Calculated properties

* Ag2MgInS4 [I-4]: r2SCAN σ_abs/V for a small spherical nanoparticle in water at λ = 400–700 nm 2.8 μm²/μm³, σ_abs/V for a small spherical nanoparticle in water at λ = 700–1350 nm 12 μm²/μm³
* IO3Rb [R3m, no. 160]: r2SCAN + SOC r2SCAN E_g w/ SOC 3.01 eV [measured: band gap 4.0 eV (powder)]
* MgNi6Ga6 [Immm]: r2SCAN DOS at the Fermi level 0.47 per eV per atom
* Ca3MnNiO6 [R-3c, no. 167]: GW (G₀W₀@r2SCAN) calculated smallest direct gap 3.84 eV, calculated band gap with SOC 3.61 eV, energy separation between the spin-up and spin-down valence band maxima 0.46 eV, magnitude of the conduction-band-edge exchange splitting 0.13 eV, quasi-particle pole strength at the valence band top 0.69, quasiparticle renormalization factor Z at the CBM 0.71